First-principles data

BaNaN (P4/nmm)
functional: rev-vdW-DF2
E$_f$: -0.14 eV per atom

TlRh$_2$Sc (Fm$\bar{3}$m)
functional: r2SCAN
E$_f$: -0.65 eV per atom

CaZn2N2 (P-3m1)
functional: r2SCAN
E$_f$: -0.55 eV per atom

NaBa3S3Br (R3m)
functional: r2SCAN
E$_f$: -2.21 eV per atom

ZrMoO$_{10}$P$_2$ (P4/n)
functional: r2SCAN+rVV10
E$_f$: -2.61 eV per atom

NiBaGe (Pnma)
functional: r2SCAN
E$_f$: -0.55 eV per atom

Au$_2$RbCs$_4$Cl$_3$ (P2/m)
functional: r2SCAN+rVV10
E$_f$: -1.50 eV per atom

HfGeAs$_2$Te$_6$ (Cm), spin polarisation off
functional: r2SCAN+rVV10
E$_f$: -0.28 eV per atom

Ag$_3$AsS$_4$ (silver thioarsenate) (Pmn2$_1$)
functional: r2SCAN+rVV10
E$_f$: -0.14 eV per atom

SnSr (Cmcm)
functional: r2SCAN+rVV10
E$_f$: -0.82 eV per atom

monoclinic CeCl2F6 (Cm, no. 8)
functional: r2SCAN+rVV10
E$_f$: -2.37 eV per atom

Tl$_3$PO$_4$ (thallous phosphate) (P6$_3$)
functional: r2SCAN+rVV10
E$_f$: -1.70 eV per atom

BNH$_2$ (Pmn2$_1$)
functional: r2SCAN+rVV10
E$_f$: -0.64 eV per atom

Co$_{12}$GdB$_6$ (R$\bar{3}$m)
functional: r2SCAN
E$_f$: -0.24 eV per atom

Ti$_3$N$_2$H$_2$ (R$\bar{3}$m)
functional: r2SCAN
E$_f$: -1.37 eV per atom

SnTiO$_3$ (R$\bar{3}$)
functional: HSE06
E$_f$: -2.42 eV per atom

LiBF$_4$ (lithium fluoroborate) (P6$_3$)
functional: r2SCAN+rVV10
E$_f$: -3.17 eV per atom
expt.: LiBF4 (P3121): formation enthalpy = -1843 kJ/mol (298.15 K, National Bureau of Standards critical evaluation of thermochemical measurements)

PdHfGe (P$\bar{6}$2m)
functional: r2SCAN
E$_f$: -0.82 eV per atom

Cu$_4$SiS$_4$ (Pa$\bar{3}$)
functional: r2SCAN
E$_f$: -0.40 eV per atom

Ce4PdTl12 (Im-3m)
functional: r2SCAN
E$_f$: -0.35 eV per atom

Be(OH)F (P212121)
functional: r2SCAN+rVV10
E$_f$: -2.48 eV per atom

LiFe2Al3 (Pmmm)
functional: r2SCAN
E$_f$: -0.18 eV per atom

Bi$_4$PbHg$_3$Na$_2$ (P4/mmm)
functional: r2SCAN
E$_f$: -0.07 eV per atom

RhCs$_2$H$_5$ (P4/mmm)
functional: r2SCAN
E$_f$: -0.28 eV per atom